Computed values

ordered Mg0.4Hg0.2Zn0.4Se (space group R3m), +3% axial strain along [11-20] at fixed cross-section
functional: DFT-PBEsol
remark: without LO-TO splitting
ω_max(Γ): 307 cm⁻¹

AgCd2InSe4 (space group Cm)
functional: DFT (r2SCAN)
remark: without LO-TO splitting
ω_max(Γ): 217 cm⁻¹

TiVC (space group P21/m)
functional: hybrid DFT (HSE06)
remark: without LO-TO splitting
ω_max(Γ): 715 cm⁻¹

MgIn3 (space group Pm-3m)
functional: PET-OMAD-S (machine-learned potential)
remark: without LO-TO splitting
ω_max(Γ): 156 cm⁻¹

CsKPdCl4 (space group Pmmm), -3% equibiaxial strain in (001)
functional: DFT-PBEsol
remark: without LO-TO splitting
ω_max(Γ): 337 cm⁻¹

ZnSc2SnN4 (space group I-4), fixed ZnAl2SnN4 cell
functional: r2SCAN+D3(BJ)
remark: without LO-TO splitting
ω_max(Γ): 774 cm⁻¹

Ca4La4IrRu (space group I4/mmm), +0.5% equibiaxial strain in (001)
functional: PET-OMat-S (machine-learned potential)
remark: without LO-TO splitting
ω_max(Γ): 216 cm⁻¹

ordered W0.75Mo0.25S0.75Se1.25 (space group P3m1), -2% equibiaxial strain in (0001)
functional: PET-OMAD-S+D3(BJ) (machine-learned potential)
remark: without LO-TO splitting
ω_max(Γ): 429 cm⁻¹

CaNi3ZnAl (space group P2/m)
functional: hybrid DFT (HSE06)
remark: without LO-TO splitting
ω_max(Γ): 352 cm⁻¹

ordered WS1.25Se0.75 (space group P3m1), at a pressure of 0.5 GPa
functional: HSE06+D3(BJ)
remark: without LO-TO splitting
ω_max(Γ): 464 cm⁻¹

calcium metavanadate (CaV2O6) (space group C2/m)
functional: DFT (r2SCAN)
remark: without LO-TO splitting
ω_max(Γ): 1002 cm⁻¹
experimental value: highest zone-centre phonon 958 cm⁻¹ (powder, Raman spectroscopy)

InGaTe3 (space group Cmc21), +4.5% [100] uniaxial strain
functional: r2SCAN+D3(BJ)
remark: without LO-TO splitting
ω_max(Γ): 232 cm⁻¹